First-principles data

[GGA-PBE] Tb2MnGe2 (C2/m): enthalpy of formation = -0.68 eV atom⁻¹
[GFN1-xTB (tight binding)] gamma-trisilicon tetranitride, +0.8% biaxial strain in the (110) plane: hole effective mass mh* harmonically averaged over directions = 0.892 m0, strain energy = 2.019 meV per atom, mean biaxial stress (tension positive) = 4.424 GPa
[GW (G0W0 from PBE)] rutile titanium(IV) oxide (P4_2/mnm, #136), +2% uniaxial strain along [100], other dimensions held: calculated direct band gap = 3.261 eV [experimental value: unstrained TiO2 (rutile, P42/mnm): smallest direct gap 3.2 eV]
[GGA-PBE] WMoO6 (P4mm), -1% biaxial strain in the (001) plane: calculated direct band gap = 0.176 eV
[MACE-MPA-0 (machine-learned potential)] PbSnO3 (P4mm): enthalpy of formation = -1.53 eV atom⁻¹
[r²SCAN] PtCo7Ge7Si (Cm, #8): volume per atom = 13.1 Å^3/atom
[GGA-PBEsol] Zr4Se4TeS3, two-dimensional crystal: enthalpy of formation = -1.35 eV atom⁻¹
[GGA-PBEsol] hafnium titanate (HfTiO4) (C2/m, #12), -1.6% biaxial strain in the (001) plane: distance from Ti to its farthest first-shell neighbor = 1.985 Å, lattice strain perpendicular to the (001) planes = 1.695 %
[GGA-PBEsol] A15 trimolybdenum silicide, -2% biaxial strain in the (110) plane: volume per atom = 14.0 Å^3/atom [experimental value: unstrained Mo3Si (Pm-3n): volume 14.64 Å³/atom (diffraction)]
[MACE-MPA-0 (machine-learned potential)] KYSn2O6 (P4/mmm, #123) (remark: without LO-TO splitting): highest-frequency Γ mode without LO–TO splitting = 740 1/cm
[PW91] wurtzite GaAs (P63mc): lowest Γ-point phonon frequency excluding acoustic modes (imaginary reported as negative) = 55.11 1/cm
[PET-OMat-S (machine-learned potential)] LiCuGa2S4 (Ama2, #40): enthalpy of formation = -0.75 eV atom⁻¹
[MACE-MPA-0 (machine-learned potential)] InAl3N4 (P3m1, #156), -1% biaxial strain in the (0001) plane: volume per atom = 11.7 Å^3/atom
[SevenNet-0 (machine-learned potential)] molybdenum mononitride (MoN) (P6_3/mmc, #194): E − E(P63mc) = 38.93 meV per atom
[GGA-PBEsol] Ge2STe (Cm, #8): volume per atom = 22.8 Å^3/atom
[GGA-PBEsol] L12 PdCo3: total magnetic moment per atom = 1.40 μB/atom